Q: What does r²SCAN give for B2 MgSc (Pm-3m)?
A: The cell length a is 3.597 Å, the density is 2.471 g/cm³, the mean nearest-neighbour (NN) spacing is 3.115 Å and the mean Mg–neighbor distance (8 nearest neighbors) is 3.115 Å.
As measured, MgSc (Pm-3m) has a = 3.597 Å (CsCl type, stoichiometric composition).

Q: What does r²SCAN give for wurtzite InN (P63mc)?
A: The cell length a is 3.551 Å, the cell parameter along the c axis is 5.728 Å, the density is 6.839 g/cm³, the mean nearest-neighbour (NN) spacing is 2.163 Å, the min. In–1NN distance is 2.163 Å and the maximum distance from In to its first-shell neighbors is 2.173 Å.
As measured, it has a = 3.533, c = 5.693 Å (300 K) and a density of 6.88 g/cm³ (wurtzite, 300 K).

Task: estimate the r²SCAN result for orthorhombic BeSeTeZn (Pmm2, orthorhombic) (uniaxial [001] strain of +1.2%).
Answer: cell length a 3.963 Å, cell length b 3.994 Å, cell parameter along the c axis 5.753 Å, density 5.124 g/cm³, mean nearest-neighbour (NN) spacing 2.388 Å and min. Te–1NN distance 2.446 Å

Q: What does r²SCAN give for orthorhombic cadmium mercury zinc selenide (CdHg₂Zn₂Se₅) (Imm2, orthorhombic)?
A: The cell length a is 4.189 Å, the cell length b is 4.193 Å, the cell parameter along the c axis is 30.20 Å, the density is 6.507 g/cm³ and the mean nearest-neighbour (NN) spacing is 2.565 Å.

Task: estimate the r²SCAN result for tetragonal Cu-Ga-Al compound Cu₂GaAl₃ (P4̄m2, tetragonal).
Answer: cell length a 4.067 Å, cell parameter along the c axis 5.679 Å, density 4.910 g/cm³ and mean nearest-neighbour (NN) spacing 2.479 Å

Task: estimate the r²SCAN result for CoPdGe4 (R-3m) (-1% biaxial strain in the (0001) plane).
Answer: cell length a 4.000 Å, cell parameter along the c axis 21.18 Å, density 7.739 g/cm³, mean nearest-neighbour (NN) spacing 2.445 Å, min. Co–1NN distance 2.398 Å and maximum distance from Co to its first-shell neighbors 2.452 Å

Task: estimate the r²SCAN result for MgSiO3 (R32) (at 6 GPa).
Answer: cell length a 4.795 Å, cell parameter along the c axis 12.68 Å, density 3.962 g/cm³, mean nearest-neighbour (NN) spacing 1.823 Å, min. Mg–1NN distance 1.918 Å and maximum distance from Mg to its first-shell neighbors 2.136 Å
Experimentally, MgSiO3 (phase not stated) at ambient pressure has a density of 3.19 g/cm³ (monoclinic).

Q: What does r²SCAN give for monoclinic magnesium cadmium zinc oxide (Mg₂CdZnO₄) (Cm, monoclinic) ((001)-plane biaxial strain: -0.5%)?
A: The cell length a is 11.99 Å, the cell length b is 3.325 Å, the cell parameter along the c axis is 5.802 Å, the density is 4.713 g/cm³, the mean nearest-neighbour (NN) spacing is 1.989 Å and the min. Cd–1NN distance is 2.141 Å.

Q: What does HSE06+D3 give for cubic F₆S (Im3̄m, cubic) (at a pressure of 8 GPa)?
A: The cell length a is 5.328 Å, the density is 3.206 g/cm³ and the mean nearest-neighbour (NN) spacing is 1.549 Å.
Experiment gives F6S (phase not stated) at ambient pressure a density of 2.863 g/cm³ (77.95 K).

Q: What does r²SCAN give for tetragonal hafnium nickel silicide (HfNi₂Si₂) (I4/mmm, tetragonal)?
A: The cell length a is 3.722 Å, the cell parameter along the c axis is 9.607 Å, the density is 8.784 g/cm³ and the mean nearest-neighbour (NN) spacing is 2.370 Å.

Task: estimate the HSE result for monoclinic potassium lead hafnium telluride (K₂PbHfTe₄) (P2/m, monoclinic) (at a pressure of 1 GPa).
Answer: cell length a 7.848 Å, cell length b 4.350 Å, cell parameter along the c axis 8.363 Å, density 5.908 g/cm³, mean nearest-neighbour (NN) spacing 3.084 Å and min. Hf–1NN distance 2.874 Å

Task: estimate the r²SCAN result for trigonal Ni-Cu-Al compound Ni₂CuAl₃ (P3̄m1, trigonal).
Answer: cell length a 4.083 Å, cell parameter along the c axis 5.017 Å, density 6.005 g/cm³ and mean nearest-neighbour (NN) spacing 2.479 Å

Task: estimate the r²SCAN result for orthorhombic tungsten lead phosphide (W₂PbP) (Cmm2, orthorhombic).
Answer: cell length a 4.596 Å, cell length b 4.598 Å, cell parameter along the c axis 6.667 Å, density 14.28 g/cm³, mean nearest-neighbour (NN) spacing 2.609 Å and mean Pb–neighbor distance (14 nearest neighbors) 3.170 Å

Task: estimate the r²SCAN result for FeRh2Sn (I4/mmm).
Answer: cell length a 4.134 Å, cell parameter along the c axis 6.991 Å, density 10.57 g/cm³, mean nearest-neighbour (NN) spacing 2.707 Å and mean Sn–neighbor distance (12 nearest neighbors) 2.779 Å
As measured, it has a = 4.15, c = 6.91 Å.

Q: What does r²SCAN give for Zr2Se (P63/mmc) (+0.5% biaxial strain in the (11-20) plane)?
A: The cell length a is 3.519 Å, the cell parameter along the c axis is 12.40 Å, the density is 6.561 g/cm³, the mean nearest-neighbour (NN) spacing is 2.781 Å, the min. Zr–1NN distance is 2.781 Å and the maximum distance from Zr to its first-shell neighbors is 2.785 Å.

Q: What does GGA-PBEsol give for tetragonal GeO₂ (I4̄, tetragonal)?
A: The cell length a is 9.018 Å, the cell parameter along the c axis is 5.058 Å, the density is 3.379 g/cm³ and the mean nearest-neighbour (NN) spacing is 1.753 Å.
In the lab, GeO2 (phase not stated) shows a density of 4.228 g/cm³ (given as specific gravity).

Q: What does GGA-PBEsol give for MgSn2As2 (C2/m)?
A: The cell length a is 6.981 Å, the cell length b is 4.041 Å, the cell parameter along the c axis is 8.698 Å, the density is 5.787 g/cm³, the mean nearest-neighbour (NN) spacing is 2.766 Å and the mean Sn–neighbor distance (3 nearest neighbors) is 2.757 Å.

Q: What does r²SCAN give for stannite Cu2HgSiTe4 (I-42m)?
A: The cell length a is 6.153 Å, the cell parameter along the c axis is 11.84 Å, the density is 6.417 g/cm³, the mean nearest-neighbour (NN) spacing is 2.596 Å and the mean Cu–neighbor distance (4 nearest neighbors) is 2.571 Å.
In experiments on it, a = 6.092, c = 11.831 Å (tetragonal) and the density is 6.551 g/cm³ (stannite, 300 K, X-ray).

Q: What does r²SCAN give for BaSr2ZnSi2O8 (P-3m1) (-2.25% biaxial strain in the (11-20) plane)?
A: The cell length a is 5.440 Å, the cell parameter along the c axis is 6.871 Å, the density is 5.197 g/cm³, the mean nearest-neighbour (NN) spacing is 1.828 Å, the min. O–1NN distance is 1.590 Å and the maximum distance from O to its first-shell neighbors is 1.639 Å.

Task: estimate the r²SCAN result for CdB2O4 (Cccm).
Answer: cell length a 4.035 Å, cell length b 8.060 Å, cell parameter along the c axis 8.074 Å, density 5.009 g/cm³, mean nearest-neighbour (NN) spacing 1.605 Å and min. B–1NN distance 1.463 Å

Task: estimate the r²SCAN result for rhombohedral AlBGa₂P₄ (R3m, rhombohedral).
Answer: cell length a 3.709 Å, cell parameter along the c axis 36.65 Å, density 3.435 g/cm³, mean nearest-neighbour (NN) spacing 2.212 Å, min. Ga–1NN distance 2.307 Å and maximum distance from Ga to its first-shell neighbors 2.351 Å

Q: What does r2SCAN+D3(BJ) give for trigonal Pt₂S₃Se₃Ti (P3m1, trigonal) ((0001)-plane biaxial strain: -1.5%)?
A: The cell length a is 3.527 Å, the cell parameter along the c axis is 17.00 Å, the density is 6.988 g/cm³, the mean nearest-neighbour (NN) spacing is 2.435 Å, the min. S–1NN distance is 2.393 Å and the maximum distance from S to its first-shell neighbors is 2.421 Å.

Task: estimate the r²SCAN result for rock-salt NY.
Answer: cell length a 4.896 Å, density 5.825 g/cm³, mean nearest-neighbour (NN) spacing 2.448 Å and mean N–neighbor distance (6 nearest neighbors) 2.448 Å
As measured, it has a = 4.877 Å (NaCl type, 296 K) and a density of 5.87 g/cm³ (cubic).

Q: What does r²SCAN give for orthorhombic molybdenum cobalt boride (Mo₂CoB₂) (Immm, orthorhombic)?
A: The cell length a is 3.155 Å, the cell length b is 4.538 Å, the cell parameter along the c axis is 7.078 Å, the density is 8.930 g/cm³ and the mean nearest-neighbour (NN) spacing is 2.087 Å.
Experimentally, it has a = 3.166, b = 4.568, c = 7.091 Å (powder XRD, on the paper's own axes).